Simulation summary

formula, space group, case, functional, remark, result, expt.
Fe1 Ir6 W1, "P4/mmm, tetragonal", "Ag_Ir (site 2 of 2), 1 in 24", PBEsol, -, substitution energy 1.65 eV, -
tetragonal WO3, "P4/ncc, tetragonal", "Li_W, 1 in 8", PBEsol, -, substitution energy 8.38 eV, -
Cd3 Se1 Te4 Zn2, "Imm2, orthorhombic", "(010) surface, 8.8 Å film", r2SCAN+SOC, doubtful: it includes the strain energy of another functional's geometry, surface energy 0.29 J/m², -
C2 In2 V1 Zr3, "P3m1, trigonal", "P_C (next to 3 V and 3 Zr), 1 in 8", HISS, -, spin polarisation near the Fermi level -5.25 %; largest spin moment on one atom 1.833 μB, -
I1 O1 Sc1, -, free-standing 2D crystal, rev-vdW-DF2, -, ionization energy 5.93 eV, -
Ca1 P1 Pd1, "Pmc21, orthorhombic", -, PBEsol, -, volume 19.3 Å³ per atom, -
Hg4 S1 Se3, "Pmm2, orthorhombic", "P_Se (site 1 of 2), 1 in 12", LDA, -, substitution energy 1.00 eV, -
HgZn2S3, P3m1, "(11-20) surface, 7.8 Å film", r2SCAN, -, surface energy 0.36 J/m², -
Mn1 Ru3 Ta2, "P4/mmm, tetragonal", -, r2SCAN, -, calculated band gap 0.00 eV, -
CsCl-type H4NF, -, -, SevenNet-l3i5 (machine-learned potential), -, volume 6.3 Å³ per atom, H4NF (P63mc): volume = 10.17 Å³/atom (diffraction)
Al1 Ga1 Se4 Zn1, "Imma, orthorhombic", -, r2SCAN, -, longitudinal speed of sound in a polycrystal 4.808 km/s; transverse speed of sound in a polycrystal 2.583 km/s; elastic Debye temperature 308.8 K, -
TiFeCoGa, F-43m, "neutral Fe vacancy, 32-atom cell, from the pure elements", PBEsol, -, formation energy 0.97 eV, -